hybrid DFT (HSE06) run on In₄NAs₃ in P3m1, no. 156 finished: density of states within about 0.2 eV of the Fermi level = 0.052 states/eV per atom
DFT-PBEsol run on KAlSe₂ in C2/c, no. 15 finished: formation energy = -1.1 eV per atom
DFT-PBEsol run on ordered ZnSi₀.₂₅Ge₀.₇₅O₃ in Cm, no. 8, ε_biax = +3% in the (010) plane finished: theoretical band gap = 2.6 eV
DFT (r2SCAN) run on Hf2Ru3N5 in I4/mmm, on the lattice of Hf2Ti3N5 finished: mean distance to the nearest neighbour = 2.134 Å, mean distance from the Ru site to its 6 nearest neighbours = 2.180 Å
DFT-PBEsol run on AuPd₄NiSn₂ in Amm2, no. 38 finished: formation energy = -0.4 eV per atom
DFT-PBEsol run on SrPtCu₄ in P6̄m2, no. 187 finished: density of states within about 0.2 eV of the Fermi level = 0.297 states/eV per atom
DFT-PBEsol run on Ni₂AuIn in Fm3̄m, no. 225 finished: volume = 14 Å³ per atom
PET-OMat-S (machine-learned potential) run on pyrolusite (manganese(IV) oxide) finished: volume = 10 Å³ per atom [experiment: volume = 9.30 Å³/atom (diffraction)]
WC run on Sr4CaS5 in I4/mmm finished: formation energy = -2.4 eV per atom
hybrid DFT (HSE06) run on CdZn4Se3Te2 in Cm finished: theoretical band gap = 1.7 eV
DFT (r2SCAN) run on Mg₃PtPd₈ in R3̄m, no. 166 finished: volume = 17 Å³ per atom
MACE-MPA-0 (machine-learned potential) run on ZnIn₂GeO₆ in P4/mmm, no. 123 finished: lowest optical phonon at the zone centre (negative if imaginary) = -289.6 cm⁻¹
r2SCAN-L run on beta-chromium heminitride finished: volume = 10 Å³ per atom [experiment: volume = 9.97 Å³/atom (diffraction)]
DFT (r2SCAN) run on Zr₄Co₃NiSi₄ in I4̄2m, no. 121, +1.5% biaxial (001) strain at constant perpendicular cell length finished: density of states within about 0.4 eV of the Fermi level = 0.773 states/eV per atom, spin polarisation near the Fermi level = -50.64 %, largest spin moment on one atom = 0.869 μB
revTPSS run on Ti₃ZrC₃ in Cmcm, no. 63 finished: density of states within about 0.4 eV of the Fermi level = 0.427 states/eV per atom
hybrid DFT (HSE06) run on Pb₅HgSeTe₅ in P3m1, no. 156 finished: formation energy = -0.4 eV per atom